First-principles data

Compound	Symmetry	Case	Functional	Remark	Computed E_g^dir [eV]	lab value
Ca2NH	P-3m1	-	GGA-PBE	-	1.816	-
A-type La2O3	-	-	GW (G₀W₀@PBE)	-	5.513	La2O3 (C-form, Ia-3): optical gap 5.6 eV (film, onset of strong absorption, UV absorption edge)
Cs4As3Cl3	Cm	-	LAK	-	0.642	-
Nb2TaAsO10	Amm2	-	HSE	-	4.585	-
Sc2AsPO8	I-4m2	-	B3LYP	-	6.535	-
GaScLa2O6	Fm-3m	-	r²SCAN	-	3.631	-
ZrHf3O8	P-42m	+2.4% biaxial strain parallel to (001), zero out-of-plane strain	HSE06@PBE	-	6.096	-
K2NiF4-type MgK2F4	-	-	GW (G₀W₀@PBE)	-	10.63	-
Ag2ClBr	Imma	+3.6% biaxial strain parallel to (001), zero out-of-plane strain	GGA-PBE	-	0.689	-
BeO	P4_2/mnm	-2% (001) biaxial strain	HSE06@PBE	-	9.316	unstrained BeO (P63mc): band gap 10.6 eV
SnSiSSe3	P3m1	-	PBE0	doubtful: the step to a band edge, which was taken from another method's bands, may not hold here	2.009	-
Sc2LuAlO6	P-6m2	-	HSE	-	5.309	-
CaBaOSe	P4/mmm	pressure: 4.5 GPa	WC	-	1.429	-
AlAgSeS	I2_12_12_1	-	LAK	-	2.411	-
LiZn2InTe4	I-42m	at 0.5 GPa	HSE06@PBE	-	1.973	-
Mg4As2O9	P-3c1	P-3c1 ordering, 50% unlike pairs	r²SCAN	-	3.796	-
AlBNP	P3m1	-3% (0001) biaxial strain	HSE06@PBE	-	2.144	-
Ga4SeS3	P3m1	-	PBE+D3	-	1.327	-
GeO2	P6222	at 6 GPa	PW91	-	3.222	GeO2 (rutile, P42/mnm) at ambient pressure: band gap 4.68 eV
Mo2S2SeTe	P3m1	-	PBE0@PBE	-	1.776	-
B1 BaSe	-	pressure: 0.5 GPa	PBEsol+D3	-	2.196	BaSe (NaCl type, Fm-3m) at ambient pressure: smallest direct gap 3.66 eV (single crystal, 2 K, direct gap at X point)
Al6TeSe3S2	-	2D form	HSE06@PBE	-	2.743	-
TiSiO4	C2	+3% uniaxial strain along [001]	GGA-PBEsol	-	3.449	-
RbCs5I6	P2/m	-	WC	-	3.916	-
NbTa3O10	Pmm2	+2% (100) biaxial strain	GGA-PBEsol	-	2.344	-
Ba2YTaO6	Fm-3m	-	HSE06@PBE	-	5.227	band gap 4.6 eV (powder, diffuse reflectance)
MgCaF4	Cmmm	[100] axis strained uniaxially by +1.2%	GGA-PBE	-	6.642	-
YAlN2	R-3m	-	HSE	-	3.358	-
Ba4Zr3SnO12	P4/mmm	+1% biaxial strain in the (001) plane	PBE0@PBE	-	5.371	-
HgCdTe2	P3m1	-	HSE	-	0.303	-
GeSnO4	C2	-	GGA-PBEsol	-	2.519	-
Sn2S3Se	Pm	+3% biaxial strain in the (100) plane, other dimensions held	DFT-LDA	-	0.772	-